Crystal & Space group & Case & Theory & Remark & Result & lab value \\
\hline
MoSSe & Imm2 & 2D form, 2 layers & optB88-vdW & - & ionization energy 5.37 eV & - \\
BiSbSe3 & R3m & 2D form, 2 layers & PBE+D3(BJ) & doubtful & electron affinity 4.95 eV & - \\
Sn4S7Se & P3m1 & - & PBE+D3(BJ) & - & energy of formation -0.53 eV/atom & - \\
Cd2Cl6Hg & C2/m & - & PBEsol+D3(BJ) & - & calculated band gap 2.52 eV & - \\
wurtzite AlN & P63mc & (10-10) surface, 8.1 Å film & HSE06+D3(BJ) & - & electron affinity 2.73 eV & AlN (wurtzite, P63mc): electron affinity = 1.9 eV (298 K) \\
lithium arsenide (Li3As) & Pm-3m & (111)-oriented surface, 4.5 Å film & DFT (PBEsol) & - & mean distance to the nearest neighbour 2.640 Å; distance between the film's outermost nuclei 2.227 Å; shortest distance between two atoms 2.640 Å & - \\
Au2CuSn3 & P-3m1 & (10-10)-oriented surface, 3.7 Å film & r2SCAN meta-GGA & doubtful & density of states within about 0.2 eV of the Fermi level 0.560 states/eV per atom & - \\
CdPbSSe & P63mc & - & r2SCAN meta-GGA & - & energy of formation -0.63 eV/atom & - \\
GeN8Si2Sn3 & Pm & - & DFT (PBEsol) & - & volume 13.7 Å³/atom & - \\
AlGaO6Sc2 & R3 & - & TPSS & - & volume 10.4 Å³/atom & - \\
ScTaO4 & P21 & - & DFT-LDA & doubtful: it includes the strain energy of another functional's geometry & energy of formation -3.57 eV/atom & - \\
H4LiNa3 & Pm-3m & - & DFT (PBEsol) & - & bulk modulus 27 GPa & - \\
calcium hydride (CaH2) & P42/mnm & - & PET-OMat-S (machine-learned potential) & - & volume 15.8 Å³/atom & CaH2 (Pnma): volume = 11.98 Å³/atom (diffraction) \\
Al5Cu3Ni2 & P4/mmm & - & SevenNet-0 (machine-learned potential) & doubtful: it relaxed to a cell whose proportions differ from the given one's by over 8% & volume 12.9 Å³/atom & - \\
palladium diphosphide (PdP2) & C2/c & - & r2SCAN meta-GGA & - & shortest distance between two atoms 2.208 Å & - \\
Mo2NiB2 & Immm & (010) surface, 4.5 Å film & DFT (PBE) & - & density of states within about 0.2 eV of the Fermi level 0.313 states/eV per atom & - \\